First-principles data

PBEsol+U+SOC run on NpBr3 (P63/m) finished: largest single-site spin moment (m_max) = 3.691 μ_B, maximum absolute local orbital moment = 2.682 μ_B
EAM (force field) run on Co2Pt3Ni3 (Pm) finished: Hill-averaged shear modulus GH = 56.16 GPa, polycrystalline Young's modulus (Hill) = 154.3 GPa, Poisson's ratio (Voigt–Reuss–Hill average) = 0.374, polycrystalline P-wave velocity = 4.309 km/s, vt (polycrystal) = 1.934 km/s, elastic Debye temperature θD = 282.5 K
rev-vdW-DF2 run on PtNa2F6 (P-3m1) finished: formation energy from the elements = -2.07 eV atom⁻¹
r2SCAN meta-GGA run on CaSrCsO6Br (R3) (remark: doubtful: two programs disagree under PBEsol) finished: formation energy from the elements = -1.41 eV atom⁻¹
DD-RSH-CAM run on C2Cl16Si6 (P-1), at 3 GPa finished: theoretical direct band gap = 7.414 eV
DFT (PBEsol) run on scheelite-type WBaO4, relaxed from C2/c (remark: doubtful: a label or description may not fit the structure that was computed) finished: bulk modulus K = 63 GPa; vs measured: bulk modulus = 52 GPa (scheelite, 300 K, powder x-ray diffraction under pressure)
HSE06 hybrid DFT run on NbNaSe2 (P-6m2) finished: theoretical direct band gap = 1.595 eV, hole eff. mass (directional harmonic avg.) = 0.668 m_e
PET-OMAD-S+D3(BJ) (machine-learned potential) run on Al4Ga2P5As (Cm), +3% (001) biaxial strain, out-of-plane dimension fixed finished: E(ε) − E(0) = 20.67 meV/atom, mean in-plane stress σ∥ (positive = tensile) = 5.155 GPa
r2SCAN meta-GGA run on AgK2Cl (Cmcm), under +4.5% shear between [001] and [100] finished: nearest-neighbor distance averaged over all atoms = 3.025 Å, shortest Cl–X distance (X in the first shell) = 3.099 Å, maximum distance from Cl to its first-shell neighbors = 3.312 Å
r2SCAN meta-GGA run on PbGeSeO6 (P312), +1.5% uniaxial strain parallel to [0001] finished: mean atomic volume = 13.0 A^3/atom
PET-OMAD-S (machine-learned potential) run on SnSTe (F-43m), lattice parameters set to ReSTe values finished: bulk modulus K = 120 GPa
HSE06 hybrid DFT run on AlPt2Y (P63/mmc) finished: theoretical band gap = 0.00 eV